Computed values

1. Sc4AsN3 in Pm-3m, no. 221: hybrid DFT (HSE06) (remark: doubtful: it includes the strain energy of another functional's geometry) energy of formation -1.5 eV per atom
2. SnInSeS in R3m, no. 160: SevenNet-0 (machine-learned potential) energy of formation -0.4 eV per atom
3. SrCuSn3 in I4mm: DFT (r2SCAN) energy of formation -0.3 eV per atom
4. ordered YIn0.5Al0.5S3 in R3, no. 146: DFT (r2SCAN) energy of formation -1.7 eV per atom
5. La3SbBi2 in P-3m1, no. 164: DFT (PBEsol) energy of formation -1.1 eV per atom
6. ordered Mg0.2Hg0.8S0.2Te0.8 in I-4m2, no. 119: hybrid DFT (HSE06) energy of formation -0.4 eV per atom
7. AlSe in Pnnm, no. 58: DFT (r2SCAN) energy of formation -0.8 eV per atom
8. NiTiAl2 in P3m1, no. 156: DFT (r2SCAN) energy of formation -0.2 eV per atom
9. ordered Sn0.4375Ge0.5625 in P3m1, no. 156: TM (remark: doubtful: it includes the strain energy of another functional's geometry) energy of formation 0.1 eV per atom
10. PdCoO2 delafossite: WC energy of formation -0.9 eV per atom
11. Cd2Cu2SiGe in P-6m2: DFT (r2SCAN) (remark: doubtful: it relaxed to a cell whose proportions differ from the given one's by over 8%) energy of formation 0.2 eV per atom
12. Ca2CoPt3 in R-3m, no. 166: SCAN+rVV10 (remark: not the ground state) energy of formation -1.0 eV per atom
13. MgZnNa2F6 in Fm-3m: hybrid DFT (HSE06) energy of formation -3.0 eV per atom
14. NiWO4 in P2/c: BEEF-vdW (remark: not the ground state) energy of formation -1.7 eV per atom [expt.: formation enthalpy -1127 kJ/mol]
15. zircon ScVO4: optB88-vdW energy of formation -3.2 eV per atom
16. Al6P2AsSb3 in P3m1, no. 156: vdW-DF3-opt2 energy of formation -0.3 eV per atom